DFT results

When a 2D form of trigonal NbBiCl (P3m1) (1 layer) is calculated with GGA-PBEsol, the calculated energy band gap is 0.00 eV.
When a tetragonal KMgBi(1 0 0) slab (P4/nmm) (12.2 Å film) is calculated with HSE06@PBE, the calculated energy band gap is 0.90 eV. Experiment gives bulk KMgBi (P4/nmm) a band gap of 0.02 eV (single crystal, 5.2 K, scanning tunnelling spectroscopy).
We ran SCAN on a neutral Sb vacancy (site 1 of 2) in rhombohedral Al7P3As2Sb2 (R3m) (56-atom cell, from the pure elements) (remark: doubtful: it includes the strain energy of another functional's geometry) and found that its E_form is 3.02 eV.
When monoclinic Co2AgCu2 (C2/m) is calculated with MACE-MPA-0 (machine-learned potential) (remark: without LO-TO splitting), the highest phonon wavenumber at q = 0 (without LO–TO splitting) is 211 1/cm.
When the (001) surface of rock-salt TiN (Fm-3m) (17.0 Å film) is calculated with GGA-PBE, the density of states N(E) averaged over approximately EF ± 0.2 eV is 0.431 states/eV per atom.
We ran PBE0@PBE on rhombohedral ordered Ga0.5Al1.5O3 (R-3) and found that its calculated Eg^dir is 7.405 eV. When Ga0.5Al1.5O3 (alloy, R-3c) is measured, the band gap is 7.88 eV (film, XPS energy-loss onset).
We ran HSE06@PBE on CaFCl (P63/mmc) and found that its calculated energy band gap is 7.16 eV.
When a hexagonal germanium oxide(0001) slab (9.5 Å film) is calculated with HSE06@PBE, the calculated Eg^dir is 5.477 eV. Experimentally, bulk GeO2 (hexagonal, quartz type, P3121) has a band gap of 6.6 eV.